Computed values

We ran r²SCAN on AgCuHgGeSe4 (space group I-4) (-0.5% biaxial strain in the (100) plane) and found that its cell volume per atom is 24.7 Å3/atom.
When Pd3Au (space group I4/mmm) is calculated with HSE, the cell volume per atom is 15.6 Å3/atom.
We ran GGA-PBEsol on ordered Mg0.5Hg0.25Zn0.25Te (space group Pmm2) (+0.8% biaxial strain in the (100) plane) and found that its cell volume per atom is 32.5 Å3/atom.
We ran GGA-PBEsol on Nb2PtAu (space group I4/mmm) and found that its cell volume per atom is 16.4 Å3/atom.
We ran GFN1-xTB (tight binding) on In5AlP6 (space group P-4m2) and found that its cell volume per atom is 25.6 Å3/atom.
We ran rev-vdW-DF2 on Ba2CuAl (space group R3m) and found that its cell volume per atom is 38.1 Å3/atom.
Measurements on Ag3In (Pm-3m) find a volume of 17.79 Å³/atom (diffraction). We ran HSE on α′-Ag3In (space group Pm-3m) and found that its cell volume per atom is 18.7 Å3/atom.
We ran GGA-PBEsol on ScRuZn2 (space group I4/mmm) and found that its cell volume per atom is 14.7 Å3/atom.